formula & symmetry & method & result & lab value \\
\hline
BaMnMoO$_{6}$ & No. 149 & r2SCAN+U & field gradient Vzz (Ba) -9.27 ×10²¹ V/m²; field gradient's asymmetry (Ba) 0.00; quadrupole coupling size (Ba) 52.9 MHz; highest NQR line (Ba) 26.5 MHz; field gradient Vzz (Mn) -0.089 ×10²¹ V/m²; field gradient's asymmetry (Mn) 0.00 & - \\
double perovskite La$_{2}$O$_{6}$TiZn & - & r2SCAN meta-GGA & r2SCAN gap without the coupling 3.36 eV & band gap = 3.9 eV (powder, diffuse reflectance) \\